[r2SCAN (VASP)] Si (Fd-3m), Hf substituting for Si at an extrinsic stacking fault (ESF) on (111), charge 0, relative to its site in the bulk (remark: not checked against measurements; a lower structure may be missing): segregation energy in a cubic-stacked layer 1.2 Å from the fault centre = -0.426 eV, site energy at 2.0 Å from the fault center (hexagonal stacking) = -0.031 eV, site energy at 4.3 Å from the fault center (hexagonal stacking) = -0.045 eV, segregation energy in a cubic-stacked layer 5.1 Å from the fault centre = -0.422 eV, segregation energy in a cubic-stacked layer 13.8 Å from the fault centre = 0.001 eV
[r2SCAN meta-GGA] Hf6PtAl2 (P-62m): a-axis length = 7.919 angstrom, unit cell dimension c = 3.340 angstrom; vs observed: a = 7.905, c = 3.344 Å (polycrystal, X-ray powder diffraction)
[ωB97X-D3(BJ)] reactant complex (RC) of the protolysis AlH(CH3)2(g) + N2H4(g) → Al(NH2NH)(CH3)2(g) + H2(g), singlet: H–H distance (bond formed in the reaction) = 2.20 angstrom, bond order (Mayer) of the H-H bond created by the reaction = 0.03
[r2SCAN meta-GGA] polar orthorhombic (Pca21) Hf0.5Zr0.5O2 with Gd on 3.12% of the cation sites, Sc on 3.12% of the cation sites and compensating vacancies on 1.56% of the O sites, stress-free, one quasi-random Hf15Zr15GdScO63 cell (remark: not checked against measurements): a-axis lattice parameter = 5.267 angstrom, cell length b = 5.059 angstrom, c-axis length = 5.098 angstrom
[CCSD(T)//ωB97X-D3(BJ)] gas-phase dissociative electron attachment e⁻ + MoO2Me → MoO2 + CH3⁻ (remark: not checked against measurements; some of this molecule's thresholds have a large triples correction): thermodynamic threshold energy at 0 K = 2.97 eV
[HISS] one F atom replacing one O atom in amorphous In-Ga-Zn oxide (In:Ga:Zn atomic ratio 10:1:1), Fermi level at the conduction band minimum, against ½F2 and ½O2 (remark: a learned potential made the glass; not checked against measurements; the sites that gave a value needn't be typical; some sites trap no further electrons; some of its traps are shallow in r2SCAN, and may ionise in a larger cell): standard deviation of the defect formation energy across sites (q = -1) = 1.03 eV
[RPBE ΔSCF on r2SCAN+rVV10 geometries] pristine RuAl (110) facet, In atom (in ClIn; bonded to Cl, and to 2 Ru of the surface) of reacted InCl3 (split into ClIn (on Ru) and 2 × Cl (on Al and Ru)), coverage 1.00 per nm² (remark: not checked against measurements; other products may be lower): In 3d5/2 CLS relative to In coordinated to 3 Cl in an isolated InCl3 molecule, with the pre-adsorption surface work function added = -4.64 eV
[r2SCAN-D4/SMD//B3LYP-D4] aqueous cleavage of the Si-N bond of SiF3-N(SiH3)2 (a cluster model of silicon nitride) by NH2OH (by its O), 3 further explicit waters, etchant at 1 mol/L, associative path (remark: this method missed its lab check): Gibbs energy change ΔG for forming the prereaction complex from the separated reactants at 25 °C = 25.7 kJ/mol, ΔG at 25 °C from the separated reactants to the first transition state (Si–O bond formation with hydrogen transfer) = 37.8 kJ/mol, Gibbs free energy at 25 °C of adduct intermediate Int1 referenced to the infinitely separated reactants = -27.9 kJ/mol, Gibbs free energy of TS2 (2 H transfers) relative to the separated reactants at 25 °C = 21.6 kJ/mol, Gibbs free energy of the second intermediate (adduct) relative to the separated reactants at 25 °C = 8.6 kJ/mol, ΔG(isolated reactants → TS3) at 25 °C with the Si-O bond forming in TS3 = 30.4 kJ/mol
[r2SCAN+rVV10] interstitial H at the coincidence interface of Pnma NiSi(010) with two sheets of graphene, one solute atom per 1.13 nm², matched at 4:21 surface cells, rotated by 12.6°, graphene strained by 2.4% and 1% (remark: not checked against measurements; an idealized interface, with no sites tried inside the graphene): interstitial segregation energy from bulk NiSi at the lowest-energy segregation site (negative if exothermic) = -1.59 eV
[rev-vdW-DF2] Ru(10-11) with adsorbed CHCCHCHC (remark: this method missed its lab check): ΔEf [CH4(g)/H2(g) reference] = 3.76 eV
[rev-vdW-DF2] adsorbed Co(CH2CHCH2)(CO) on CoSi(100) (mixed Co/Si termination, 12.8 Si/nm² preadsorbed), 1.17 nm² cell: nearest surface Si distance from adsorbate Co = 2.28 angstrom, nearest surface Si distance from adsorbate C = 1.93 angstrom, r_max(Co–C), adsorbate-internal bonds = 2.13 angstrom, maximum C–C bond distance in the adsorbate = 1.51 angstrom, carbon–oxygen bond length in the adsorbate = 1.16 angstrom
[CCSD(T)//ωB97X-D3(BJ)] gas-phase dissociative electron attachment e⁻ + As(OEt)2 → As(OEt)⁻ + OEt (remark: not checked against measurements; a structure keeps a stray imaginary mode): thermodynamic threshold energy at 0 K = 2.19 eV
[transition-state theory on rev-vdW-DF2//r2SCAN+rVV10 (no better than guessing on published processes)] uncovered TiN(100) compared with amorphous SiO2 having an OH density of 4.1 nm⁻², initial uptake of bis(ethylbenzene)molybdenum after the inhibitor butanal (100 Pa; a layer with a one-molecule gap in each cell wherever it stays), precursor at 10 Pa (remark: this method missed its lab check on sticking probabilities; first steps on ideal surfaces, not a film's selectivity; one patch of a glass that a learned potential made; the limits are for a further step that takes 1 s or no time; the slab has a lower form; this approach missed its lab check on selectivity; uptake on SiO2 is rough; uptake on TiN(100) is rough): log₁₀ of uptake rate on TiN(100) over SiO2 (lower limit, 150 °C) = -12.8, log₁₀ of uptake rate on TiN(100) over SiO2 (lower limit, 250 °C) = -9.7, log₁₀ of uptake rate on TiN(100) over SiO2 (lower limit, 350 °C) = -7.7, upper estimate of the log10 relative uptake rate, TiN (100) versus SiO2, at 150 °C = -10.4, upper estimate of the log10 relative uptake rate, TiN (100) versus SiO2, at 250 °C = -5.2, upper estimate of the log10 relative uptake rate, TiN (100) versus SiO2, at 350 °C = -1.6
[LAK on r2SCAN geometries] amorphous multicomponent oxide with In, Ga and Zn cations in a mole ratio of 1:1:2, O atom (bonded to 2 Ga and 2 Zn; 3.40 Å from the defect) at interstitial H (charge -1; as H on metal; nearest metals Zn at 1.6 Å, Zn at 1.9 Å, Zn at 2.6 Å, Ga at 2.8 Å and Zn at 3.2 Å) (remark: such values missed their lab check; a learned potential made the glass; usually not the lowest form at this charge): ¹⁷O quadrupole coupling C_Q (eQV_zz/h) = -1.82 MHz
[RPBE on r2SCAN+rVV10 geometries] P4mm BaTiO3(001) ferroelectric capacitor with RuO2-terminated SrRuO3(001) top and bottom electrodes in short circuit, 25 cation planes thick, ending in BaO, cubic perovskite SrRuO3 strained to fit the film, abrupt single-domain model (remark: not checked against measurements; sensitive to spin; a band edge is near the Fermi level in r2SCAN+rVV10, so carriers may spill into the film): internal electric field along the film normal (positive along the polarization) = -1.7 MV/cm
[BEEF-vdW on rev-vdW-DF2 geometries] clean Mo(110) single-crystal surface, ordered monolayer of the amine C18H39N (R-NH2 → RNH2*, R = octadecyl) (remark: not checked against measurements; a small difference, which magnifies errors): reaction energy per additional molecule as coverage goes from 3.58 to 4.09 nm⁻² (negative if favourable) = -1.1 eV, reaction energy per additional molecule as coverage goes from 4.09 to 4.77 nm⁻² (negative if favourable) = -2.6 eV
[rev-vdW-DF2//r2SCAN+rVV10] initially bare bixbyite Y2O3(111), after adsorbing 4.6 HF per nm², reaction HF(g) → HF(surface, split or whole), 1.94 nm² cell (remark: not checked against measurements; a rebuilt layer, which a real surface needn't reach): ΔEr averaged over coverage from 0 to this value = -2.31 eV, average ΔE of reaction over the coverage range from 3.1 per nm² to the present coverage = -2.10 eV
[ωB97M-V/SMD//B3LYP-D4] second transition state in the aqueous oxidation of the Si-C bond of Si(OH)3-CH2SiH3 (a cluster model of SiC or SiCO) by H2SO5, 3 further explicit waters, etchant at 1 mol/L, its parts already together, multistep oxidation; at this point: C-O forms, Si-C breaks, O-O breaks and H transfer (remark: probably too high, as this functional overestimates saddles with a long O-O bond): WBI(Si–C_leaving) = 0.51, intrinsic atomic orbital partial charge on the central silicon atom = 1.82 e, leaving-carbon IAO charge = -0.99 e
[r2SCAN+rVV10] lone tantalum atom on a free-standing one-layer 1T-ZrS2 membrane with one missing S atom in the top face, where it lands from below (remark: the spin state depends on the k-mesh): Hirshfeld atomic spin moment, Ta = 0.10 μB, total spin moment M_tot = 1 μB
[rev-vdW-DF2//r2SCAN+rVV10] AlMe3 adsorbed on bare anatase TiO2(001), coverage 0.78 per nm², intact (remark: not checked against measurements; the real surface's reconstruction is left out; counts from the monomer, though the vapour can be largely dimers; at best metastable, as a reacted form is lower in r2SCAN+rVV10; a bond of the surface opens): E_ads (negative for stable adsorption) = -2.12 eV
[optB88-vdW//r2SCAN+rVV10] a-HfO2 with an OH site density of 6.7 sites/nm², reaction O-H* + MoO2Br2 → O-MoO2Br* + HBr, 1.19 nm² cell (remark: r2SCAN+rVV10 missed its lab check on barriers; one patch of a glass that a learned potential made): Ea from the adsorbed state = 0.89 eV, ETS relative to the separated reactants = -0.88 eV
[CCSD(T)//ωB97X-D3(BJ)] gaseous ZnI, name: zinc monoiodide (remark: not checked against measurements): vertical IP = 8.28 eV, adiabatic ionization potential = 8.25 eV, electron affinity (adiabatic) = 2.32 eV
[r2SCAN meta-GGA] wurtzite AlN, B dopant on an Al site complexed with a Si dopant on an Al site (B_Al–Si_Al), in its lowest form at each charge (remark: not checked against measurements): P_min (q = 0), lowest principal value of the elastic dipole tensor Pij (P > 0 for expansion) = -15.7 eV, middle principal value of the elastic dipole tensor Pij at q = 0 (positive = expands the crystal) = -12.7 eV, largest eigenvalue of the defect force-dipole tensor at charge 0 (positive when the defect expands the lattice) = -0.8 eV
[r2SCAN meta-GGA] alpha-GaN, As dopant on a N site complexed with an interstitial H atom (As_N–H_i), charge -1, Cs symmetry, local vibrational mode: the 2nd highest of 3: harm. freq. = 1352 cm^-1, harmonic wavenumber with deuterium substituted for the hydrogen atom of the defect = 987 cm^-1
[r2SCAN+rVV10] a-Si3N4 with 4.3 NH2/nm² and 4.3 NH/nm², reaction [C5H7O2]* + HfCp2Me2 → Me* + [C5H7O2]Hf(C5H5)2Me (HfCp2Me2 = bis(cyclopentadienyl)dimethylhafnium) at a full inhibitor layer of acetylacetone (enol) (bound by Hacac + NH2* → C5H7O2* + NH3; 3.4 per nm²), less one molecule per cell,, 1.16 nm² cell (remark: not checked against measurements; from a constrained structure, not a true saddle; its edge-sharing tetrahedra may be unusually reactive; one patch of a glass that a learned potential made; the slab has a lower form): ETS relative to the separated reactants = 3.65 eV, Ea from the adsorbed state = 4.46 eV
[r2SCAN+rVV10 on r2SCAN geometries] interstitial Na atom in organosilicate glass (SiCOH) with one methyl per three Si atoms, mean over cells' lowest sites (remark: not checked against measurements; the glass is a bond-switching model): donor level (0/1+) above Ev = 5.36 eV
[B2GP-PLYP-D3(BJ)//ωB97X-D3(BJ)] dissociative (e,2e) reaction of gas-phase TeO2(OH) leading to neutral TeO(OH) and the O⁺ ion (remark: not checked against measurements): thermodynamic threshold energy at 0 K = 16.05 eV
[PBE0-D3(BJ)//ωB97X-D3(BJ)] the gas-phase dissociative ionization e⁻ + AlMe(tBu) → AlMe + tBu⁺ + 2 e⁻ (remark: not checked against measurements): thermodynamic threshold energy at 0 K = 8.09 eV
[rev-vdW-DF2] W substituting for one Cu atom at a depth of 3.7 Å in Cu(110): W z-coordinate relative to the top atoms of the clean slab (positive towards vacuum) = -3.71 angstrom, off-site displacement of W = 0.03 angstrom, shortest W–Cu distance = 2.57 angstrom, Bader net atomic charge Q(W) = 0.51 e, largest shift in a host atom's position = 0.11 angstrom
[RPBE//rev-vdW-DF2] HCOOH* on CH3C-precovered Rh(111), 4.0 CH3C nm⁻², 1.01 nm² cell (remark: the same calculation in rev-vdW-DF2 missed its lab check on clean surfaces): adsorption energy (negative values indicate binding) = 0.06 eV
[scalar-relativistic ωB97M-V] free pair of neutral silver and platinum atoms, lowest electronic state found, relative to the separate atoms (remark: not checked against measurements): interaction energy at a separation of 0.9 Å = 447.4 eV, interaction energy at a separation of 1 Å = 278.8 eV
[ωB97M-V//ωB97X-D3(BJ)] gas-phase dissociation CH2=CF⁺ → CH2C⁺ + F, parent molecule: 1-fluorovinyl radical (remark: not checked against measurements): dissociation energy at 0 K = 6.38 eV